DFT results

Bi2SrO4 (space group C2/m, no. 12) by HSE06 → calculated smallest direct gap 2.888 eV
Pb3SeTe2 (space group P-3m1, no. 164) by HSE06 → calculated smallest direct gap 0.950 eV
InSrCsBr6 (space group P312, no. 149), keeping the CsSrInCl6 lattice by LC-ωPBE+SOC → calculated Eg 9.17 eV
CsRbHfCl2I4 (space group Cm) by r²SCAN+D3(BJ) → cell volume per atom 38.4 A^3/atom
ZnHgSeS (space group Cc, no. 9), uniaxially strained by -1.2% along [010] by r2SCAN → calculated Eg 0.71 eV
K2SCl6 (space group Fm-3m) by PBEsol → effective mass of electrons 0.47 m_0
FeInF6 (space group P-1, no. 2), uniaxially strained by -1% along [11-20] by PBEsol → net magnetic moment μ 0.00 μ_B/atom
ZnLaPO (space group R-3m, no. 166), uniaxially strained by -4.5% along [11-20] by r2SCAN → cell volume per atom 18.1 A^3/atom
SrSc2ZrO6 (space group P-3m1) by PBEsol (remark: doubtful: two programs disagree under PBEsol) → macroscopic Grüneisen parameter at 300 K 1.461
NaICl2 (space group P63/mmc, no. 194) by optB88-vdW → E_form -1.26 eV per atom
MgZn3TeS2Se (space group Amm2) by HSE06 → directional harmonic mean hole mass ⟨1/mh*⟩⁻¹ 0.433 m_0, polycrystalline shear modulus in the Voigt-Reuss-Hill approximation 25.26 GPa, Young's modulus (Voigt–Reuss–Hill average) 66.11 GPa, frequency of the highest optical mode at Γ in the computed cell 365.8 cm^-1, mixing energy relative to MgZn3S3Se and MgZn3Te3Se in the Amm2 structure 57.52 meV atom⁻¹, Poisson's ratio (Hill) 0.309
cotunnite (plumbous chloride) (space group Pnma, no. 62), pressure: 8 GPa by GLLB-SC → calculated Eg 5.57 eV [expt.: PbCl2 (orthorhombic, Pnma) at ambient pressure: band gap 4.88 eV (298 K)]
Hg3Mg3S4Se2 (space group P4mm, no. 99) by PET-OMat-S (machine-learned potential) → polycrystalline shear modulus in the Voigt-Reuss-Hill approximation 28.09 GPa, Young's modulus (Voigt–Reuss–Hill average) 72.50 GPa, C11 112.6 GPa, C12 43.24 GPa, C13 41.03 GPa, C33 64.76 GPa
K6OTe2 (space group Fm-3m, no. 225) by r2SCAN → frequency of the highest optical mode at Γ in the computed cell 337.3 cm^-1
Mn7Ir (space group I4/mmm) by SevenNet-0 (machine-learned potential) → bulk modulus B0 436 GPa
digallium pentatelluride (space group I4/m, no. 87), +2.4% (001) biaxial strain, out-of-plane dimension fixed by HSE06 → calculated smallest direct gap 1.849 eV [expt.: Ga2Te5 (I4/m): smallest direct gap 1.36 eV (film, optical absorption corrected for scattering)]